Computed values

Compound & Symmetry & Case & Method & Remark & Result & experiment \\
\hline
trigonal C$_{5}$NbSi$_{4}$ & P3m1 & - & r2SCAN+SOC & - & density of states within about 0.2 eV of the Fermi level 0.312 states/eV per atom & - \\
orthorhombic Al$_{2}$As$_{3}$Ga & Cmc2$_{1}$ & - & PBEsol & - & lowest optical phonon at the zone centre (negative if imaginary) 57.26 cm⁻¹ & - \\
chalcopyrite-type zinc tin antimonide & - & -0.75% (110) biaxial strain & HISS & - & volume 30.8 Å³/atom & - \\
monoclinic AsCdGeSb & Cc & in the CdSnAsSb lattice & SevenNet-0 (machine-learned potential) & without LO-TO splitting & highest zone-center phonon 179 cm-1 & - \\
B2 ruthenium monoaluminide & Pm$\bar{3}$m & - & WC & - & volume 13.4 Å³/atom & volume = 13.39 Å³/atom (diffraction) \\
rhombohedral BiGeSbSe$_{4}$ & R3m & - & rVV10 & - & calculated smallest direct gap 0.351 eV & - \\
InTe & Fm-3m & -3% uniaxial strain along [111] & BLYP & without LO-TO splitting & highest zone-center phonon 61 cm-1 & - \\
VOsPt2 & P4/mmm & - & PBEsol & - & elastic constant C12 245.2 GPa; elastic constant C13 217.2 GPa; elastic constant C33 505.4 GPa; elastic constant C44 221.7 GPa; largest spin moment on one atom 0.422 μB; Poisson's ratio (Hill average) 0.261 & - \\
AlB3P4 & Cm & +1.6% biaxial strain in the (010) plane & GFN1-xTB (tight binding) & - & calculated band gap 0.32 eV & - \\
trigonal Ag$_{2}$Rh$_{3}$Sb & P$\bar{3}$m1 & +2.4% biaxial strain in (0001), no Poisson relaxation & optB86b-vdW & - & calculated band gap 0.00 eV & - \\
tetragonal ordered Hf$_{0.5}$Zr$_{0.5}$Cu & P4mm & - & optB88-vdW & - & density of states within about 0.2 eV of the Fermi level 0.577 states/eV per atom; mean Fermi velocity 4.683 10⁵ m/s & - \\
orthorhombic CuCrO$_{2}$ (copper(I) chromite) & Cmcm & at a pressure of 6 GPa & r2SCAN & - & magnetic moment 0.00 μB/atom & - \\
orthorhombic PtRh$_{2}$Zn & Cmmm & - & HSE03 & - & volume 14.0 Å³/atom & - \\
NaCu2Ag3Cl6 & C2 & - & PET-OMat-S (machine-learned potential) & - & bulk modulus 32 GPa & - \\
PdInO2 & P63/mmc & - & r2SCAN & - & density of states within about 0.2 eV of the Fermi level 0.134 states/eV per atom & - \\
SrRhGa & P4/nmm & +1.5% biaxial strain in the (001) plane & HSE06 & - & calculated band gap 0.00 eV & - \\
rhombohedral ordered Ca$_{2}$AsCl$_{0.5}$I$_{0.5}$ & R$\bar{3}$m & - & r2SCAN+D3(BJ)-ATM & - & hole mass (harmonic mean over directions) 0.651 m_e & - \\
trigonal ordered TiS$_{0.5}$Se$_{1.5}$ & P$\bar{3}$m1 & - & LDA & - & formation energy -1.23 eV/atom & - \\
orthorhombic ordered LaIn$_{0.5}$Ga$_{1.5}$Al$_{2}$ & Amm2 & - & r2SCAN & - & volume 21.3 Å³/atom & - \\
monoclinic ordered SnPbSTe$_{0.5}$Se$_{0.5}$ & Pm & uniaxially strained by +1.2% along [100] & r2SCAN+rVV10 & - & lattice constant a 4.700 Å; lattice constant b 4.166 Å; lattice constant c 11.71 Å; density 6.680 g/cm³; mean distance to the nearest neighbour 2.761 Å; shortest distance from Pb to its first shell of neighbours 2.856 Å & - \\
anatase-type zirconium oxide & I4$_{1}$/amd & - & PBEsol & - & volume 14.2 Å³/atom & ZrO2 (P21/c): volume = 11.88 Å³/atom (diffraction) \\
orthorhombic AgSnSrZn$_{2}$ & Imm2 & - & HSE06 & - & calculated band gap 0.00 eV & - \\
trigonal AsIn$_{3}$PSb & P3m1 & - & PBEsol & - & volume 29.3 Å³/atom & - \\
tetragonal AuPd$_{3}$ & I4/mmm & - & PBEsol+DMFT & - & calculated band gap 0.00 eV & - \\